{"formula": "CaHg2Zn2Te5", "sg": "R3m", "xc": "PBE0-1/3", "theoretical smallest direct gap [eV]": 2.150}
{"formula": "tetragonal MoNb4", "sg": "I4/m, No. 87", "case": "biaxially strained by -0.5% in the (001) plane", "xc": "DFT (r2SCAN)", "lattice constant a [Å]": 7.309, "lattice constant c [Å]": 3.259, "density [g/cm³]": 8.920, "mean distance to the nearest neighbour [Å]": 2.784, "shortest distance from Nb to its first shell of neighbours [Å]": 2.784, "longest distance from Nb to its first shell of neighbours [Å]": 3.326}
{"formula": "cubic AuNi4Ti", "sg": "F-43m, No. 216", "xc": "DFT (LDA)", "density of states within about 0.2 eV of the Fermi level [states/eV per atom]": 0.625}
{"formula": "Nb3CN2", "sg": "I4/mmm", "xc": "PET-OMAD-S (machine-learned potential)", "bulk modulus [GPa]": 289}
{"formula": "orthorhombic CuLaNiY", "sg": "Amm2, No. 38", "xc": "SCAN", "remark": "doubtful", "mean Fermi velocity [10⁵ m/s]": 3.299}
{"formula": "rhombohedral In3O7P", "sg": "R3m, No. 160", "xc": "DFT (PBEsol)", "elastic constant C33 [GPa]": 216.3, "elastic constant C44 [GPa]": 40.99, "Poisson's ratio (Hill average)": 0.401, "longitudinal speed of sound in a polycrystal [km/s]": 5.231, "transverse speed of sound in a polycrystal [km/s]": 2.125, "elastic Debye temperature [K]": 297.9}
{"formula": "Li3LaAs2", "sg": "P-3m1", "xc": "hybrid DFT (HSE06)", "theoretical smallest direct gap [eV]": 1.385}
{"formula": "cubic lanthanum oxyfluoride", "sg": "F-43m, No. 216", "xc": "B1WC", "volume [Å³ per atom]": 15, "experiment": "LaOF (R-3m): volume 15.96 Å³/atom (diffraction)"}
{"formula": "cubic Cu2ScY", "sg": "Fm-3m, No. 225", "xc": "hybrid DFT (HSE06)", "lowest optical phonon at the zone centre (negative if imaginary) [cm⁻¹]": 69.28}
{"formula": "tetragonal copper gallium oxide", "sg": "I-42d, No. 122", "xc": "DFT (PBEsol)", "remark": "without LO-TO splitting", "highest zone-center phonon [cm⁻¹]": 645, "experiment": "CuGaO2 (rhombohedral delafossite, R-3m): highest zone-centre phonon 729 cm⁻¹ (Raman spectroscopy)"}
{"formula": "W4GaGe", "sg": "P4/mmm", "xc": "optB88-vdW", "density of states within about 0.2 eV of the Fermi level [states/eV per atom]": 0.787}
{"formula": "monoclinic As2HgMgP2Sn2", "sg": "C2, No. 5", "xc": "DFT (r2SCAN)", "formation energy [eV per atom]": -0.2}
{"formula": "tetragonal GeIn2Te", "sg": "I-42d, No. 122", "case": "biaxially strained by +1.6% in the (001) plane", "xc": "DFT (PBEsol)", "lowest optical phonon at the zone centre (negative if imaginary) [cm⁻¹]": 38.33}
{"formula": "monoclinic AlInO6Y2", "sg": "Cm, No. 8", "xc": "DFT (PBEsol)", "static dielectric constant": 13}
{"formula": "monoclinic AuY2Zn", "sg": "Pm, No. 6", "xc": "hybrid DFT (HSE06)", "theoretical band gap [eV]": 0.0}
{"formula": "Hf2RhAu3", "sg": "P4mm", "xc": "HISS", "density of states within about 0.2 eV of the Fermi level [states/eV per atom]": 0.324}
{"formula": "tetragonal FK2O3Sb", "sg": "I4mm, No. 107", "xc": "SevenNet-0 (machine-learned potential)", "volume [Å³ per atom]": 16}
{"formula": "monoclinic Ge2HfO8Zr", "sg": "Cm, No. 8", "case": "keeping the HfTiGe2O8 lattice", "xc": "SevenNet-0+D3(BJ) (machine-learned potential)", "lowest optical phonon at the zone centre (negative if imaginary) [cm⁻¹]": 73.30}
{"formula": "BaMgO2", "sg": "P4/nmm", "xc": "optB88-vdW", "volume [Å³ per atom]": 15}
{"formula": "trigonal BaCa2P2", "sg": "P-3m1, No. 164", "xc": "AM05", "volume [Å³ per atom]": 30}
{"formula": "monoclinic HgPb2S6Sn3", "sg": "Cm, No. 8", "xc": "r2SCAN+SOC", "theoretical band gap [eV]": 0.6}
{"formula": "rhombohedral Al3As2Ga2P3", "sg": "R3m, No. 160", "case": "biaxially strained by -0.5% in the (0001) plane", "xc": "hybrid DFT (HSE06)", "theoretical smallest direct gap [eV]": 2.315}
{"formula": "monoclinic lithium metaborate", "sg": "C2/c, No. 15", "xc": "rVV10", "formation energy [eV per atom]": -2.4, "experiment": "LiBO2 (P21/c): formation enthalpy -1017.9 kJ/mol"}
{"formula": "trigonal S4Se2Sn3", "sg": "P3m1, No. 156", "xc": "MACE-MPA-0+D3(BJ) (machine-learned potential)", "remark": "without LO-TO splitting", "highest zone-center phonon [cm⁻¹]": 337}
{"formula": "orthorhombic Al3As2P", "sg": "Imm2, No. 44", "xc": "MN12-SX", "theoretical band gap [eV]": 2.2}
{"formula": "monoclinic CaS3Sn2SrTe", "sg": "Pm, No. 6", "xc": "DFT (PBEsol)", "remark": "doubtful", "static dielectric constant": 31}
{"formula": "monoclinic Fe3Pt6Sc2Zr", "sg": "C2/m, No. 12", "xc": "DFT (r2SCAN)", "volume [Å³ per atom]": 15}
{"formula": "KAuO2", "sg": "Cmcm", "xc": "hybrid DFT (HSE06)", "theoretical band gap [eV]": 3.3}
{"formula": "tetragonal O4PtTe", "sg": "I-4, No. 82", "xc": "B1WC", "theoretical smallest direct gap [eV]": 1.711}
{"formula": "rhombohedral Al5As4In2P3", "sg": "R3m, No. 160", "case": "-1.5% strain applied along the [0001] axis", "xc": "DFT (LDA)", "theoretical band gap [eV]": 1.3}
{"formula": "orthorhombic GeIrSr2", "sg": "Amm2, No. 38", "xc": "PET-OMAD-S (machine-learned potential)", "formation energy [eV per atom]": -0.4}
{"formula": "Si13C", "sg": "I-4m2", "xc": "DFT (PBEsol)", "formation energy [eV per atom]": 0.1}